Calculated properties

r2SCAN meta-GGA gives a (0 0 1)-oriented surface of NbO(AsO4) (P4/n) an E_vac − E_VBM of 9.30 eV.
r2SCAN+rVV10 predicts that K2Sn2Se3(1 1 0) (P213) has an E_vac − E_VBM of 4.72 eV.
r2SCAN meta-GGA gives Mg2TiNbO5N(-1 1 3) (P-1) an E_vac − E_VBM of 6.23 eV.
r2SCAN meta-GGA predicts that Cu2CrVO4(1 1 -1) (P2/m) has an E_vac − E_VBM of 4.20 eV.
r2SCAN+U+rVV10 predicts that CuGaO2(1 0 0) (Pna21) has an E_vac − E_VBM of 5.13 eV.
r2SCAN meta-GGA gives K2Hg(TeO3)2(0 1 0) (P-1) an E_vac − E_VBM of 5.39 eV.
r2SCAN meta-GGA predicts that Be4Ga2Ge3SiN10(1 0 -2) (P21) has an E_vac − E_VBM of 6.18 eV.
r2SCAN meta-GGA predicts that CaTiN2(0 0 1) (Pmmn) has an E_vac − E_VBM of 3.12 eV.
r2SCAN meta-GGA predicts that Na2Se2O7(0 0 1) (P-1) has an E_vac − E_VBM of 7.80 eV.
r2SCAN+D4 gives the (0001) surface of Ge2As2Te5 (P-3m1) an E_vac − E_VBM of 4.83 eV.
r2SCAN meta-GGA predicts that cubic LiI(1 0 0) has an E_vac − E_VBM of 6.34 eV. Experiment gives LiI (Fm-3m) an ionisation energy of 7.3 eV (photoemission threshold).
r2SCAN+U predicts that Fe2O3(1 1 0) (Cmc21) has an E_vac − E_VBM of 7.54 eV. In experiments on Fe2O3 (hematite (alpha, corundum type), R-3c), the ionisation energy is 6.6 eV (film, photoelectron spectroscopy).
r2SCAN+rVV10 predicts that Bi4As2Se3(0001) (P-3m1) has an E_vac − E_VBM of 5.87 eV.
r2SCAN meta-GGA gives CaCu2O2(1 0 0) (I41/amd) an E_vac − E_VBM of 3.97 eV.
r2SCAN+rVV10 predicts that HgZn4Se5(1 2 0) (I-4) has an E_vac − E_VBM of 5.87 eV.
r2SCAN meta-GGA predicts that CaBe(CO3)2(0 1 0) (Pc) has an E_vac − E_VBM of 6.73 eV.
r2SCAN+rVV10 gives Cu2ReCl6(0001) (P-31c) an E_vac − E_VBM of 6.03 eV.
r2SCAN meta-GGA gives Al2O3(1 1 0) (Cmc21) an E_vac − E_VBM of 8.64 eV.
r2SCAN+rVV10 gives Te2SeO9(11-26) (P-3c1) an E_vac − E_VBM of 7.70 eV.
r2SCAN+rVV10 gives CaY2S4(1 1 1) (P2/m) an E_vac − E_VBM of 5.63 eV.
r2SCAN+rVV10 gives the (001) surface of Hg3ZnTe4 (I-42m) an E_vac − E_VBM of 5.29 eV.
r2SCAN meta-GGA gives the (001) surface of TiO2 (P42/n) an E_vac − E_VBM of 7.99 eV. When TiO2 (P42/mnm) is measured, the ionisation energy is 7.36 eV (single crystal, (001) face, photoelectron spectroscopy).
r2SCAN meta-GGA predicts that Ag2VCO2F6(0 0 1) (P-1) has an E_vac − E_VBM of 6.23 eV.
r2SCAN+rVV10 predicts that the (01-11) surface of MgCd2As2 (P-3m1) has an E_vac − E_VBM of 4.38 eV.